Calculated properties

r2SCAN predicts that a substitutional chromium impurity at the calcium site (11-fold site) in Ca3SiO (No. 74) (site fraction 1/18) has a net spin moment of the cell of 4.031 μB and a largest spin moment on one atom of 3.404 μB.

HSE06 predicts that the (101) surface of Ir4CuAl5 (P4/mmm) (8.8 Å film) has a calculated band gap of 0.00 eV.

PBEsol gives FePt3Ni3 (11-20) (No. 160) (d_slab = 6.6 Å) (remark: doubtful: the cell isn't fully relaxed) a calculated band gap of 0.00 eV.

PBEsol gives a neutral vacancy on the antimony sublattice (site 4 of 4) in InGa6As3Sb4 (No. 44) (28-atom simulation cell) a calculated gap between filled and empty levels of 0.000 eV.

rev-vdW-DF2 predicts that a neutral vacancy on the tellurium sublattice (6-fold site) in NbTe5 (No. 63) (36-atom simulation cell) has a density of states within about 0.4 eV of the Fermi level of 0.424 states/eV per atom.

AM05 predicts that a substitutional carbon impurity at the boron site in LaCoBN (No. 129) (site fraction 1/8) has a density of states within about 0.4 eV of the Fermi level of 0.256 states/eV per atom.

EAM (force field) predicts that Pt2Cu3 (No. 123) (remark: doubtful: it relaxed to a cell whose proportions differ from the given one's by over 8%) has an elastic constant C44 of 79.30 GPa and a Poisson's ratio (Hill average) of 0.364.

BEEF-vdW predicts that the (10-10) surface of LuIrSn (P-62m) (19.3 Å film) (remark: doubtful) has a density of states within about 0.2 eV of the Fermi level of 0.650 states/eV per atom.

HSE06 predicts that MnAu4Ag (101) (No. 123) (d_slab = 6.3 Å) (remark: not the ground state) has a magnetic moment of 0.77 μB/atom.

PET-OMat-S (machine-learned potential) predicts that InAl3Sb4 (010) (No. 8) (d_slab = 8.9 Å) has a surface energy of 0.48 J/m2.

HSE06 predicts that a substitutional silicon impurity at the gallium site in La5Ga2 (No. 15) (site fraction 1/8) (remark: doubtful: the cells may differ in a second way, such as a distortion that only some of them made, so their differences needn't come from the stated change) has a density of states within about 0.4 eV of the Fermi level of 0.865 states/eV per atom.

LDA gives CaCo2B2N (No. 139) a magnetic moment of 0.09 μB/atom.

PBEsol predicts that face-centered cubic Ni (110) (d_slab = 12.2 Å) has a magnetic moment of 0.65 μB/atom.

PBEsol predicts that neutral boron at an interstitial site in La2AgSi2 (No. 127) (30-atom simulation cell) has a density of states within about 0.4 eV of the Fermi level of 0.557 states/eV per atom.

HSE06 gives MgCdZnHgS4 (No. 82) a hole mass (harmonic mean over directions) of 0.426 m_e and an energy of mixing from MgCdHg2S4 and MgCdZn2S4 in the I-42m structure of -3.079 meV/atom.

PBEsol predicts that a neutral vacancy on the tin sublattice in Cu2ZnSnS4 (No. 112) (pure-element reservoirs, 32-atom supercell) has a formation energy of 3.22 eV.

HSE06 gives the (110) surface of TiPdZnAl (F-43m) (10.9 Å film) a calculated band gap of 0.00 eV.

AM05 predicts that neutral oxygen at an interstitial site in Ca4CuGa (No. 97) (24-atom simulation cell) has a density of states within about 0.4 eV of the Fermi level of 0.799 states/eV per atom.

HSE06 gives Tl2Cu2GeTe4 (110) (No. 42) (d_slab = 16.5 Å) a calculated smallest direct gap of 1.213 eV.

PBEsol predicts that LaRu2AlO6 (010) (No. 31) (d_slab = 11.1 Å) has a density of states within about 0.2 eV of the Fermi level of 0.736 states/eV per atom.

PBEsol predicts that neutral indium on the scandium site in Sc2In3 (No. 83) (30-atom simulation cell, Sc-rich chemical potentials) has a formation energy of 2.05 eV.

PBEsol+DMFT gives HfMn4As2 (100) (No. 136) (d_slab = 10.4 Å) a largest lasting moment of a d shell in the paramagnet of 3.549 μB and a largest instantaneous moment of a d shell of 3.707 μB.

HISS+SOC predicts that a neutral Hg-on-Mg antisite in MgHg3Se2Te2 (Cmm2) (32-atom cell) has a calculated widest gap near the Fermi level of 0.529 eV and a calculated gap between filled and empty levels of 0.529 eV.

r2SCAN gives NaAsS2 (C2/c) a volume of 22.5 Å³/atom. When NaAsS2 (P21/c) is measured, the volume is 23.13 Å³/atom (diffraction).